Computed values

orthorhombic barium dichloride in Pnma, (001) slab, thickness t = 18.7 Å by rev-vdW-DF2 => ionization potential (IP) 6.8 eV
orthorhombic stannous selenide in Pnma, ultrathin sheet, 3 ML by DFT-LDA => E_vac − E_CBM 3.9 eV [lab value: SnSe (orthorhombic (GeS-type, Pnma)): electron affinity 4.03 eV ((100) face, photoemission plus optical absorption)]
trigonal Ga3AlAs4 in P3m1, neutral aluminum antisite on the arsenic site (site 4 of 4), 32-atom supercell, referenced to the pure elements by GGA-PBE (remark: doubtful) => defect formation energy 2.1 eV
trigonal AuAsTe2 in P3m1, (11-20) slab, thickness t = 9.4 Å by GGA-PBE (remark: doubtful: it includes the strain energy of another functional's geometry) => γ_surf 0.1 J m-2
zinc blende gallium monophosphide, (110) slab, thickness t = 5.8 Å by PET-MAD-S 1.6 (machine-learned potential) => γ_surf 0.9 J m-2 [lab value: surface energy 1.9 J/m² (zinc-blende, (110) face)]
B2 caesium chloride, (110) slab, thickness t = 14.4 Å by WC => ionization potential (IP) 5.4 eV [lab value: CsCl (Pm-3m): ionisation energy 7.71 eV (photoelectric threshold)]
tetragonal SrTiO3 in I4/mcm by GGA-PBE (remark: doubtful) => direction-averaged hole mass mh (harmonic mean) 1.510 m0
monoclinic MnZn4Te5 in Cm, neutral interstitial oxygen, 30-atom supercell by GGA-PBE => maximum atomic displacement in the host lattice 0.620 angstrom
hexagonal TaV2Nb3N6 in P-62m by GGA-PBE => formation energy -1.1 eV atom⁻¹
tetragonal osmium(IV) oxide in P42/mnm, bismuth-on-osmium substitution, 1/8 substitution by GGA-PBEsol => N(E) within ~0.4 eV of EF 0.560 states/eV per atom
tetragonal Hf2SnSiO8 in I-4m2 by GGA-PBE => atomic volume 12 A^3/atom
rhombohedral InAl3O6 in R3 by PBE+D3(BJ) => calculated widest gap in the density of states around EF 3.750 eV, calculated occupied-unoccupied gap 3.750 eV
cubic sodium monosulfide in Fm-3m, (110) slab, thickness t = 20.3 Å by PBE+D3(BJ) => ionization potential (IP) 4.7 eV
Al3N2As, (100) surface slab, slab thickness of about 10 Å, surface indexed in the ordered cell by PBE+D4 => ionization potential (IP) 5.2 eV
tetragonal NbRu2Al in P4/mmm, neutral vacancy on the ruthenium sublattice, 32-atom supercell, referenced to the pure elements by r²SCAN (remark: doubtful: it includes the strain energy of another functional's geometry) => defect formation energy 2.2 eV
WMoGe2Si2 in Amm2, Hf substituting for W, 16.7% Hf by r²SCAN => N(E) within ~0.4 eV of EF 0.217 states/eV per atom
rhombohedral Hf2Zr2CN3 in R-3m, neutral vacancy on the zirconium sublattice, 32-atom supercell, referenced to the pure elements by optB88-vdW (remark: doubtful: it includes the strain energy of another functional's geometry) => defect formation energy 3.3 eV
rhombohedral Ge4TeSe3 in R3m by optB88-vdW => elastic Debye temperature θD 231.2 K
RuNi, (100) surface slab, approx. thickness: 8 Å, orientation: {111} (parent cubic basis), substitution: Co for outermost Ni by DFT-LDA => N(E) within ~0.2 eV of EF 1.484 states/eV per atom, electron spin polarization in an energy window around EF -17.20 %
hexagonal RhCo in P-6m2, (11-20) slab, thickness t = 6.6 Å by GGA-PBEsol => calculated VBM–CBM gap 0.0 eV
CdZn5S3Se3 in P3m1 by HSE06@PBE => calculated widest gap in the density of states around EF 1.712 eV, calculated occupied-unoccupied gap 1.712 eV
orthorhombic CdInGaS4 in Ama2 by r²SCAN => mean interatomic distance between gallium and its 4 nearest neighbouring atoms 2.285 angstrom
L12 Ni3Pt by r2SCAN+rVV10 (remark: doubtful: the average over energy may be far from the value at the Fermi level itself, and can even change the other way) => N(E) within ~0.4 eV of EF 1.133 states/eV per atom
triclinic H5AsP2O10 in P-1 by r2SCAN+D3(BJ) => formation energy -1.6 eV atom⁻¹